Calculated properties

Crystal  Space group  System  observed  Theory  Remark  net magnetization [Bohr magnetons per atom]
magnesium cobalt tin oxide MgCo3Sn4O12  #204  -  -  PBE+U  -  0.15
La2NiSiO6  #123  -  -  DFT-PBE  -  0.06
intermetallic MnFe4Co2  #42  biaxially strained by +1.6% in the (001) plane  -  DFT-PBE  -  2.05
CrSBr  #59  +1.6% uniaxial deformation along [001]  unstrained CrSBr (orthorhombic layered van der Waals, Pmmn): saturation moment per atom = 0.9167 μB (single crystal, in a saturating field, magnetization)  LDA (VWN)  -  1.00
MoCrTe6  Fm-3m  -  -  DFT-PBE  -  0.25
Mo4GaSe8  F-43m  -  -  DFT-PBEsol  doubtful: the smearing may have much effect on the result  0.06
copper aluminum chromium selenide CuAlCr2Se6  #146  -  -  LAK  -  0.45
chromium manganese oxide CrMnO4  #65  pressurized to 10 GPa  Mn0.5Cr0.5O2 (alloy, orthorhombically distorted rutile, CaCl2 type, Pnnm) at ambient pressure: saturation moment per atom = 0.107 μB  DFT-PBEsol  -  0.15
Ni2BO3F  #62  -  -  DFT-r2SCAN  -  0.00
intermetallic Fe4Co2PtNi  #38  -  -  LAK  -  2.09
iron lanthanum bismuth oxide FeLa2BiO6  #148  -  -  r2SCAN+rVV10  -  0.50
intermetallic Co2Ir  #139  pressurized to 5 GPa  -  DFT-PBE  -  0.00
intermetallic CoFe  #221  +1% uniaxial deformation along [111]  unstrained Fe0.5Co0.5 (Pm-3m): saturation moment per atom = 2.42 μB (magnetization)  DFT (LDA)  -  2.15
full-Heusler MnNi2Sn  -  -  saturation moment per atom = 1.05 μB (L2_1 Heusler)  DFT-PBE  -  1.02
V2GeO2  -  isolated sheet  -  DFT-PBEsol  -  0.38
cobalt bismuth telluride CoBi2Te4  -  isolated sheet  -  vdW-DF  -  0.14
MnCoPtNi  Imma  -  -  WC  -  1.22
Co2Ga2SiO8  #12  -  -  PBE+U  -  0.00
gallium vanadium arsenide Ga3V2As3  #155  -  -  DFT-PBE  -  0.20
intermetallic CoCuAl2  #156  -  -  DFT-PBEsol  -  0.26
Mn2PdPtNi4  Pmm2  -  -  DFT (LDA)  -  1.10
iron cobalt boride Fe3CoB4  #44  +0.5% uniaxial deformation along [100]  -  DFT-PBE  -  0.54
CsVTeO6  #74  -  -  PBE+U  -  0.00
intermetallic Fe2CoNi  #123  biaxially strained by +0.5% in the (100) plane  -  DFT-PBEsol  -  1.93
intermetallic Ta10NiGa7  #162  -  -  DFT-PBE  -  0.00
vanadium nickel boride V6Ni6B  #227  -  -  DFT-PBE  -  0.00
cubic CaCrO3  -  pressurized to 2.5 GPa  -  DFT-PBE  -  0.40
intermetallic HoRu2Sn2  #139  -  -  DFT-PBEsol  -  0.72
intermetallic GdCoGaAl3  #51  -  -  PBE+U  -  1.19
intermetallic HfCo2  #227  -  -  optB88-vdW  -  0.15
high-temperature hexagonal CsCuCl3  -  pressurized to 1.5 GPa  -  DFT-PBE  -  0.20
HfWTiO6  Imm2  -  -  PBE+U  doubtful: the run may have ended in a false, metastable or unconverged electronic or spin state  0.04